{"compound": "hcp Ir", "space_group": "P63/mmc", "method": "PBE", "density of states within about 0.2 eV of the Fermi energy [states/eV per atom]": 1.230, "isotropic shear modulus μ (Hill approximation) [GPa]": 144.7, "Hill Young's modulus EH [GPa]": 381.0, "energy relative to fcc [meV per atom]": 78.31, "isotropic Poisson ratio (VRH)": 0.317, "vL (polycrystal) [km/s]": 4.968, "experiment": "Ir (Fm-3m): Young's modulus 510 GPa, Poisson's ratio 0.26, longitudinal speed of sound 5.38 km/s (298 K); Ir (fcc, Fm-3m): shear modulus 209 GPa"}
{"compound": "Pt2Co2SiGe3", "space_group": "Pm", "method": "r²SCAN+rVV10", "density of states within about 0.2 eV of the Fermi energy [states/eV per atom]": 0.175}
{"compound": "Ga3PAsSb", "space_group": "Cm", "method": "PBE", "atomic volume [Å³ per atom]": 24.6}
{"compound": "WC-type niobium(III) nitride", "system": "-1% biaxial strain in the (0001) plane", "method": "rSCAN", "density of states within about 0.2 eV of the Fermi energy [states/eV per atom]": 0.081}
{"compound": "scandium gallium arsenide Sc3GaAs4", "space_group": "P3m1", "method": "r2SCAN", "E_f [eV/atom]": -0.99}
{"compound": "AlSb", "space_group": "F-43m", "system": "-2.4% biaxial strain in the (001) plane", "method": "PET-MAD-S 1.6+D3(BJ) (machine-learned potential)", "remark": "without LO-TO splitting", "ω_max(Γ) [cm-1]": 321, "experiment": "unstrained AlSb (F-43m): highest zone-centre phonon 319 cm⁻¹ (infrared reststrahlen reflectivity)"}
{"compound": "Al3GaTe4", "space_group": "I422", "system": "at 6 GPa", "method": "PBEsol", "ΔV/V [%]": -12.78}
{"compound": "In3AlN4", "space_group": "Cm", "system": "+1.5% biaxial strain in the (001) plane", "method": "RPBE", "hole effective mass (harmonic mean over directions) [m0]": 0.166, "strain energy Es [meV per atom]": 4.113, "direction-averaged in-plane stress σip (positive for tension) [GPa]": 2.929}
{"compound": "palladium (Pd)", "space_group": "Fm-3m", "method": "r2SCAN", "density of states within about 0.2 eV of the Fermi energy [states/eV per atom]": 2.071, "average Fermi velocity [10⁵ m/s]": 2.922, "isotropic shear modulus μ (Hill approximation) [GPa]": 42.44, "Hill Young's modulus EH [GPa]": 118.4, "elastic constant C11 [GPa]": 218.6, "elastic constant C12 [GPa]": 173.6, "experiment": "shear modulus 43 GPa (polycrystal, 298 K, coarse-grained, ultrasonic), Young's modulus 117 GPa (99.5% purity), C11 227.1 GPa (single crystal, 300 K), C12 176.1 GPa (fcc, 0 K)"}
{"compound": "scandium cobalt silicide ScCo4Si2", "space_group": "P4_2/mnm", "method": "PBE", "a-axis lattice constant [angstrom]": 6.972, "length of lattice vector c [angstrom]": 3.592}
{"compound": "MnZn2O3", "space_group": "Cm", "system": "on the lattice of CoZn2O3", "method": "LDA", "net magnetization [μ_B/atom]": 0.00}
{"compound": "VNCl", "space_group": "Cmmm", "method": "PBE", "atomic volume [Å³ per atom]": 13.8}
{"compound": "AlInB2Sb4", "space_group": "P-4m2", "system": "+1% biaxial strain in the (110) plane", "method": "PBE", "a-axis lattice constant [angstrom]": 4.067, "length of lattice vector c [angstrom]": 24.62, "crystal density [g/cm^3]": 5.304, "average nearest-neighbour interatomic distance [angstrom]": 2.476, "shortest In–neighbor distance in the first coordination shell [angstrom]": 2.803, "first-shell In bond distance (max.) [angstrom]": 2.805}
{"compound": "strontium calcium titanium oxide SrCaTi2O6", "space_group": "I-42m", "system": "-1.5% biaxial strain in the (001) plane", "method": "PBEsol", "relative change in the (001) interplanar spacing [%]": 1.061}
{"compound": "cobalt metal (Co)", "space_group": "Im-3m", "method": "MEAM (force field)", "remark": "doubtful: the cell is unstable against strain in DFT", "bulk modulus K [GPa]": 197, "experiment": "Co (P63/mmc): bulk modulus 181.5 GPa"}
{"compound": "L10 FeNi", "space_group": "P4/mmm", "method": "PBE", "atomic volume [Å³ per atom]": 11.3, "experiment": "volume 11.49 Å³/atom (diffraction)"}
{"compound": "intermetallic Tb2Gd3Pt3", "space_group": "P6_3/mcm", "method": "PBE+U", "a-axis lattice constant [angstrom]": 8.533, "length of lattice vector c [angstrom]": 6.309}
{"compound": "intermetallic FeCoPdMn", "space_group": "Pmmm", "method": "PBEsol", "crystal density [g/cm^3]": 9.053, "average nearest-neighbour interatomic distance [angstrom]": 2.534, "a-axis lattice constant [angstrom]": 3.082, "b-axis lattice constant [angstrom]": 4.023, "length of lattice vector c [angstrom]": 4.085, "Mn-site bond length averaged over the 12 nearest neighbours [angstrom]": 2.653}
{"compound": "NaCl-type strontium monoselenide", "system": "at 2 GPa", "method": "r2SCAN", "a-axis lattice constant [angstrom]": 6.193, "crystal density [g/cm^3]": 4.659, "average nearest-neighbour interatomic distance [angstrom]": 3.096, "shortest Se–neighbor distance in the first coordination shell [angstrom]": 3.096, "first-shell Se bond distance (max.) [angstrom]": 3.096, "ΔV/V [%]": -3.995, "experiment": "SrSe (NaCl type, Fm-3m) at ambient pressure: density 4.53 g/cm³ (calculated (X-ray) density); SrSe (rock salt, Fm-3m) at ambient pressure: a = 6.246 Å"}
{"compound": "BaAlGeH", "space_group": "P3m1", "method": "GW (G₀W₀@PBE)", "calculated band gap Eg [eV]": 1.00}
{"compound": "ordered Ta0.5Nb0.5P", "space_group": "P4/mmm", "method": "PBEsol", "remark": "doubtful: it includes the strain energy of another functional's geometry", "E_f [eV/atom]": -0.58}
{"compound": "Cs2NaLaCl6", "space_group": "P4/mmm", "system": "P4/mmm order with 33% unlike pairs", "method": "r2SCAN", "calculated band gap Eg [eV]": 3.43}
{"compound": "copper bismuth arsenide Cu4BiAs", "space_group": "P4mm", "method": "LDA", "density of states within about 0.2 eV of the Fermi energy [states/eV per atom]": 0.333}
{"compound": "Ge2VSbSe5", "space_group": "P3m1", "method": "rev-vdW-DF2", "density of states within about 0.2 eV of the Fermi energy [states/eV per atom]": 0.358, "degree of spin polarisation around EF [%]": 97.50, "largest atomic spin magnetic moment [μB]": 2.011}